{"compound": "Pt1 S1 Se1", "space_group": "P2/m, #10", "system": "P2/m ordering, 67% unlike pairs", "method": "r²SCAN+D3(BJ)", "enthalpy of formation [eV atom⁻¹]": -0.47}
{"compound": "F6 Hg1 K1 Li1 Rb1", "space_group": "P4_2/mmc, #131", "method": "SevenNet-0 (machine-learned potential)", "enthalpy of formation [eV atom⁻¹]": -2.18}
{"compound": "V6AgAu", "space_group": "Pm-3", "method": "DFT-r2SCAN", "enthalpy of formation [eV atom⁻¹]": 0.11}
{"compound": "HfAu4Zn intermetallic", "space_group": "C2/m, #12", "method": "DFT-r2SCAN", "enthalpy of formation [eV atom⁻¹]": -0.40}
{"compound": "Ta2S5 (tantalum sulfide)", "space_group": "Cmmm, #65", "method": "SevenNet-l3i5 (machine-learned potential)", "enthalpy of formation [eV atom⁻¹]": -0.68}
{"compound": "Ni12In2AlGa", "space_group": "I4/mmm", "method": "DFT-PBEsol", "enthalpy of formation [eV atom⁻¹]": -0.23}
{"compound": "Co3Cu7", "space_group": "Cm", "method": "DFT-HSE06", "remark": "doubtful: it includes the strain energy of another functional's geometry", "enthalpy of formation [eV atom⁻¹]": 0.08}
{"compound": "CaIn2Sb (calcium indium antimonide)", "space_group": "P4/mmm, #123", "method": "RPA@r²SCAN", "enthalpy of formation [eV atom⁻¹]": -0.43}
{"compound": "Ti5Mo4 intermetallic", "space_group": "P-3m1, #164", "method": "DFT-HSE06", "enthalpy of formation [eV atom⁻¹]": -0.04}
{"compound": "MgRuNi2C", "space_group": "P4/mmm", "method": "LAK", "remark": "doubtful: it includes the strain energy of another functional's geometry", "enthalpy of formation [eV atom⁻¹]": -0.08}
{"compound": "BeZn3Te3S", "space_group": "R3m", "method": "DFT (LDA)", "remark": "doubtful: it includes the strain energy of another functional's geometry", "enthalpy of formation [eV atom⁻¹]": -0.46}
{"compound": "Mn4PdPtNi4", "space_group": "P4/m", "method": "PET-OMat-S (machine-learned potential)", "enthalpy of formation [eV atom⁻¹]": -0.14}
{"compound": "Ni3Si (nickel silicide)", "space_group": "Fm-3m, #225", "method": "SCAN+rVV10", "enthalpy of formation [eV atom⁻¹]": -0.39, "lab value": "Ni3Si (Pm-3m): formation enthalpy -149 kJ/mol (298 K)"}
{"compound": "Co4AgIr intermetallic", "space_group": "P4/mmm, #123", "method": "optB88-vdW", "remark": "doubtful: it includes the strain energy of another functional's geometry", "enthalpy of formation [eV atom⁻¹]": 0.20}
{"compound": "Zr2WReS8 (zirconium tungsten rhenium sulfide)", "space_group": "Pmm2, #25", "method": "rev-vdW-DF2", "enthalpy of formation [eV atom⁻¹]": -1.11}
{"compound": "Sr2MgTe3 (strontium magnesium telluride)", "space_group": "P-3m1, #164", "system": "P-3m1 ordering, 17% unlike pairs", "method": "AM05", "remark": "doubtful: it includes the strain energy of another functional's geometry", "enthalpy of formation [eV atom⁻¹]": -1.46}
{"compound": "Co5NiCu4 intermetallic", "space_group": "P3m1, #156", "method": "SevenNet-0 (machine-learned potential)", "enthalpy of formation [eV atom⁻¹]": 0.07}
{"compound": "In2Ga2Al3Sb7 (indium gallium aluminum antimonide)", "space_group": "R3m, #160", "method": "r²SCAN-L", "remark": "doubtful: it includes the strain energy of another functional's geometry", "enthalpy of formation [eV atom⁻¹]": -0.23}
{"compound": "LaAg2AlPb intermetallic", "space_group": "I4_1/amd, #141", "method": "DFT-r2SCAN", "enthalpy of formation [eV atom⁻¹]": -0.38}
{"compound": "Cl2 Hg1 O2 Pb1 Sr1", "space_group": "Cm, #8", "method": "DFT-r2SCAN", "enthalpy of formation [eV atom⁻¹]": -1.76}
{"compound": "Be5 Cd3 Se4 Te4", "space_group": "R3m, #160", "method": "PET-OMat-S (machine-learned potential)", "enthalpy of formation [eV atom⁻¹]": -0.43}
{"compound": "SnInBiTe4 (tin indium bismuth telluride)", "system": "2D form", "method": "DFT-PBEsol", "enthalpy of formation [eV atom⁻¹]": -0.22}
{"compound": "Mg4Nb2O9 (magnesium niobium oxide)", "space_group": "P321, #150", "system": "P321 ordering, 8% unlike pairs", "method": "DFT-r2SCAN", "enthalpy of formation [eV atom⁻¹]": -2.93, "lab value": "Mg4Nb2O9 (P-3c1): formation enthalpy -4424 kJ/mol (powder, DSC heat of reaction of MgO with Nb2O5)"}
{"compound": "RbLiAuBr4", "space_group": "Pmmm", "method": "MACE-MPA-0 (machine-learned potential)", "enthalpy of formation [eV atom⁻¹]": -1.08}